Computed values

| formula | symmetry | system | functional | result | observed |
|---|---|---|---|---|---|
| InSb2S4Cl | C2/m | - | r2SCAN, corrected for spin-orbit coupling | enthalpy of formation -0.59 eV/atom | - |
| c-boron phosphide | - | - | PBE+D3 | long-wavelength transverse optical (TO) phonon frequency 822 cm-1 | zone-centre TO phonon = 799 cm⁻¹ (zincblende, 298 K, Raman scattering) |
| Pd₂Al | Pnma | - | AM05 | enthalpy of formation -0.84 eV/atom | - |
| CsInCl₃ | I4/m | - | r2SCANh | cell length a 17.080 Å; unit cell dimension c 11.096 Å | - |
| In2Te3 | Imm2 | on the r2SCAN+rVV10 structure | G0W0 from r2SCAN, plus r2SCAN's shift by spin-orbit coupling | computed band-gap energy 1.09 eV | In2Te3 (α, F-43m): band gap = 1.1 eV (298 K) |
| Ba₂YGaTe₅ | Cmc2₁ | - | vdW-DF2 | cell length a 4.624 Å; unit cell dimension b 20.997 Å; unit cell dimension c 14.624 Å | a = 4.441, b = 20.035, c = 14.053 Å (153 K, diffraction, on the paper's own axes) |
| Ni3Ti-type ZrPd₃ | - | - | LDA | atomic volume 15.2 A^3/atom | volume = 15.74 Å³/atom (diffraction) |
| cotunnite (lead chloride) | Pnma | - | r2SCAN+D3 | computed band-gap energy 4.30 eV | band gap = 4.86 eV (orthorhombic, 5 K, from n=1 and n=2 excitons, assumed hydrogenic, exciton series) |